First-principles data

Crystal & Symmetry & Case & expt. & Method & Cell volume per atom [Å3/atom] \\
\hline
monoclinic Ba$_2$GaGeP & P2$_1$/m, monoclinic & - & - & DFT (r2SCAN) & 32.4 \\
MoIn3Al8Sb12 & P1 & - & - & r2SCAN+rVV10 & 30.5 \\
monoclinic lithium zinc chloride LiZnCl$_3$ & C2/m, monoclinic & - & - & r2SCAN+rVV10 & 22.7 \\
hexagonal scandium bismuth selenide Sc$_3$Bi$_2$Se & P6$_3$/mmc, hexagonal & - & - & r2SCAN+rVV10 & 25.0 \\
triclinic lanthanum silver oxide La$_4$AgO$_7$ & P$\bar{1}$, triclinic & - & - & hybrid DFT (HSE06) & 15.9 \\
rhombohedral strontium scandium oxide Sr$_3$Sc$_4$O$_9$ & R3, rhombohedral & - & - & r2SCAN0 & 13.5 \\
tetragonal CsHgBr$_2$Cl & P4/mmm, tetragonal & - & - & DFT (r2SCAN) & 33.5 \\
SrRh6Sb4 & P-6m2 & - & - & DFT (r2SCAN) & 18.4 \\
orthorhombic yttrium mercury telluride Y$_2$HgTe & Cmcm, orthorhombic & - & - & r2SCAN+rVV10 & 27.5 \\
tetragonal hafnium niobium nitride Hf$_4$NbN$_4$ & I4/m, tetragonal & - & - & DFT (r2SCAN) & 12.6 \\
W2Si & Fddd & - & - & r2SCAN-L & 14.5 \\
SrScF5 & C2/c & - & - & DFT (r2SCAN) & 12.2 \\
In2Cr3O8 & C2/m & - & - & r2SCAN+rVV10 & 11.0 \\
tetragonal niobium fluoride Nb$_{54}$F & P$\bar{4}$m2, tetragonal & no spin & - & DFT (r2SCAN) & 17.9 \\
tetragonal intermetallic FeCo$_8$ & I4/mmm, tetragonal & - & - & DFT (r2SCAN) & 10.9 \\
CdZn3S4 & P-43m & - & - & r2SCAN+rVV10 & 20.7 \\
cubic cadmium aluminum selenide CdAl$_2$Se$_4$ & Fd$\bar{3}$m, cubic & - & CdAl2Se4 (I-4): volume 25.20 Å³/atom (diffraction) & r2SCAN+rVV10 & 22.6 \\
cubic ordered Ni$_2$Zr$_{0.125}$Ti$_{0.875}$O$_4$ & P$\bar{4}$3m, cubic & - & - & hybrid DFT (HSE06) & 10.4 \\
MoTe2 & P21/m & - & MoTe2 (P63/mmc): volume 24.96 Å³/atom (diffraction) & r2SCAN+D4 & 26.3 \\
trigonal LaRuSbO$_6$ & P312, trigonal & - & - & DFT (r2SCAN) & 13.9 \\
cubic intermetallic Ta$_6$RhAu & Pm$\bar{3}$, cubic & - & - & DFT (r2SCAN) & 17.3 \\
monoclinic yttrium iron germanide Y$_3$Fe$_2$Ge$_7$ & C2/m, monoclinic & - & - & DFT (r2SCAN) & 18.6 \\
trigonal yttrium mercury telluride Y$_3$HgTe$_2$ & P$\bar{3}$m1, trigonal & - & - & r2SCAN+rVV10 & 28.6 \\
trigonal In$_{36}$RuTe$_{18}$Se$_{17}$ & P3m1, trigonal & - & - & r2SCAN+rVV10 & 31.5 \\